DFT results

1. Al2W (space group Cmmm, #65): DFT-PBE V/N 15.4 A^3/atom
2. Cu3GeO4 (space group Cm, #8), under 3 GPa pressure: rev-vdW-DF2 V/N 10.6 A^3/atom
3. BaSrZr2O6 (space group P4/mmm): DFT-PBE V/N 14.9 A^3/atom
4. CsF6KSi (space group F-43m, #216), +1.5% axial strain along [110] at fixed cross-section: HSE06@PBE calculated minimum vertical band gap 9.352 eV
5. fluorite O2Zr: DFT (LDA) V/N 10.5 A^3/atom [expt.: volume 10.99 Å³/atom (diffraction)]
6. WVS2Se2 (space group P-6m2): PBE+D3(BJ) net magnetization 0.12 μ_B/atom
7. ordered PtSe1.25Te0.75 (space group P3m1, #156), +2% strain applied along the [1-100] axis: PBE+D3(BJ) V/N 21.4 A^3/atom
8. NiCoB2 (space group P21/m), -1.5% uniaxial strain along [100], other dimensions held: PET-OMAD-S (machine-learned potential) E_strain 2.845 meV atom⁻¹, uniaxial tensile stress (negative in compression) -8.083 GPa
9. cubic perovskite AlO3Y: DFT-PBEsol bulk modulus K 216 GPa [expt.: AlO3Y (Pnma): bulk modulus 192 GPa]
10. ClLuO3Ti (space group C2/m, #12), biaxially strained by -0.8% in the (010) plane: DFT-PBE distance from Lu to its farthest first-shell neighbor 2.391 Å, strain along the (010) plane normal 0.561 %
11. calcite-type VBO3 (space group R-3c): HSEsol maximum local spin moment 1.576 μ_B
12. Rb2NiTe2 (space group Immm), -2% uniaxial strain along [010]: DFT-PBE V/N 34.5 A^3/atom